crystal, symmetry, system, method, remark, result, experimental value
tetragonal TaNbAl6, P4/mmm, -, PBEsol, -, density of states N(E) averaged over approximately EF ± 0.2 eV 0.132 states/eV per atom, -
fluorite-type cobalt disilicide, Fm-3m, -, GFN1-xTB (tight binding), without LO-TO splitting, highest optical phonon frequency at Γ 336 cm-1, -
monoclinic Zr2SeTe3, Pm, -, r²SCAN+D3(BJ), -, average volume per atom 30.3 A^3/atom, -
tetragonal Cs2LiGaBr6, P4/mmm, -, PBEsol, -, average volume per atom 30.7 A^3/atom, -
monoclinic Cd2Al3GaS8, C2, +1.5% biaxial strain in the (010) plane, PET-OMAD-S (machine-learned potential), -, average volume per atom 22.3 A^3/atom, -
hexagonal LiAg3, P6_3/mmc, -, rSCAN, doubtful, density of states N(E) averaged over approximately EF ± 0.2 eV 0.292 states/eV per atom, -
cubic TiSiO4 (titanium orthosilicate), F-43m, -, PBE, -, lowest zone-center optical phonon frequency (negative if imaginary) 21.94 cm-1; average electronic part of the relative permittivity 2.600; polarization-averaged long-wavelength refractive index 1.612; optical birefringence (extraordinary minus ordinary) 0.000, -
tetragonal Mn2FeZnC, P4/mmm, -, MACE-MPA-0 (machine-learned potential), -, average volume per atom 11.5 A^3/atom, -
rhombohedral KO3I, R3m, -, PBE, -, electron band mass 0.46 m₀, -
rhombohedral WMo, R-3m, -, LDA, -, density of states N(E) averaged over approximately EF ± 0.2 eV 0.752 states/eV per atom; average vF 7.170 10⁵ m/s; total energy with respect to the P21/m structure 413.1 meV atom⁻¹, -
tetragonal CoNiSi4, P4/mmm, -0.75% uniaxial strain along [100], PBE, -, c lattice constant 5.392 Å; mass per unit volume 4.913 g/cm^3; mean NN distance 2.319 Å; shortest center-to-vertex distance in the Si coordination polyhedron 2.312 Å; longest Si bond length in the first coordination shell 2.752 Å; average Poisson strain 0.222 %, -
trigonal Ga2ScB3As6, P3m1, -, rev-vdW-DF2, -, average volume per atom 17.1 A^3/atom, -
TiSi2O6, C222, -, mBJ, -, hole eff. mass (directional harmonic avg.) 2.801 m₀, -
trigonal In3GaS4, P3m1, -, PBE+D3(BJ), -, average volume per atom 25.1 A^3/atom, -
orthorhombic MnCoPdNi, Pmmm, -1% biaxial strain in the (001) plane, PBEsol, doubtful, average vF 2.320 10⁵ m/s, -
monoclinic TaNbV2O10, Pm, -, r²SCAN, doubtful: it includes the strain energy of another functional's geometry, E_f -2.66 eV per atom, -
cubic lithium bismuthide, -, -, r²SCAN, without LO-TO splitting, highest optical phonon frequency at Γ 313 cm-1, -
TiNbO4, P-4m2, at 3 GPa, PBEsol, -, density of states N(E) averaged over approximately EF ± 0.2 eV 0.707 states/eV per atom; spin polarisation in the vicinity of the Fermi level 84.03 %; max. atomic spin moment ms 0.349 μB, -
thortveitite-type Mg2As2O7, C2/m, +1% biaxial strain in the (001) plane, PBE, -, a 6.680 Å; unit-cell edge length b 8.762 Å; c lattice constant 4.810 Å; mass per unit volume 3.770 g/cm^3; mean NN distance 1.780 Å; shortest center-to-vertex distance in the Mg coordination polyhedron 2.082 Å, "Mg2As2O7 (C2/m): a = 6.567, b = 8.524, c = 4.739 Å (X-ray diffraction, on the paper's own axes); unstrained Mg2As2O7 (thortveitite type, C2/m): density = 3.982 g/cm³ (directly measured density)"
monoclinic In5Al2N7, C2, -1.6% biaxial strain in the (001) plane, GFN1-xTB (tight binding), -, strain-induced change in total energy 3.211 meV atom⁻¹; average in-plane stress (tensile positive) -2.049 GPa, -
monoclinic Cu3TaAs2I2, Cc, -, PBEsol, -, E_f -0.08 eV per atom, -
hexagonal La2Pb, P6_3/mmc, -, PBE, without LO-TO splitting, highest optical phonon frequency at Γ 107 cm-1, -
rhombohedral GeSi9, R3m, -1.6% uniaxial strain along [0001], PBEsol, -, average volume per atom 20.1 A^3/atom, -
tetragonal Ba2ZrTaO6, P4/mmm, -, PBEsol, without LO-TO splitting, highest optical phonon frequency at Γ 660 cm-1, -